Calculated properties

Formula  Symmetry  Method  V/N [Å3/atom]  experimental value
C$_{6}$H$_{10}$INO$_{2}$  P-1  HSE06+D3  10  volume = 10.57 Å³/atom (293 K, diffraction)
ZnSnSSe  P6$_{3}$mc  r²SCAN+rVV10  26  -